First-principles data

trigonal W2MoTaN4 (P3m1, trigonal) by PBEsol => computed VBM–CBM gap 0.00 eV
orthorhombic ordered Zr0.25Hf0.75O2(010) surface (Cmmm, orthorhombic), 10.4 Å film by PBE => computed VBM–CBM gap 2.75 eV
W2MoSi6 (C222) by SCAN (remark: doubtful: the gap is so narrow that the bands may be crossed or inverted) => computed VBM–CBM gap 0.10 eV
body-centered cubic elemental tantalum by revPBE => computed VBM–CBM gap 0.00 eV [measured: band gap = 0 eV (a metal, no gap)]
orthorhombic RuRhCoAl3(010) surface (Amm2, orthorhombic), 8.3 Å film by r²SCAN => computed VBM–CBM gap 0.00 eV
monoclinic ordered Hf0.5Zr0.5S2 (P2/m, monoclinic), sheet, 2 layers by PBE0+D3(BJ) => computed VBM–CBM gap 2.50 eV
ZrNI (R-3m), sheet, 2 layers by PBE+D3(BJ) => computed VBM–CBM gap 0.71 eV
ZrSi2, (001) film, about 9 Å thick, with Ti for the outermost Zr by PBE => computed VBM–CBM gap 0.00 eV
rhombohedral Li2AgGe(10-11) surface (R-3m, rhombohedral), 7.7 Å film by PBE => computed VBM–CBM gap 0.00 eV
SnSi4C2Ge3 (Cm), (010) surface, 3.6 Å film by PBEsol => computed VBM–CBM gap 0.86 eV
rhombohedral ordered Ga0.5Al0.5Sb (R3m, rhombohedral) by PBE => computed VBM–CBM gap 0.33 eV
monoclinic ordered GeS0.25Te0.75 (Pm, monoclinic) by rVV10 => computed VBM–CBM gap 0.37 eV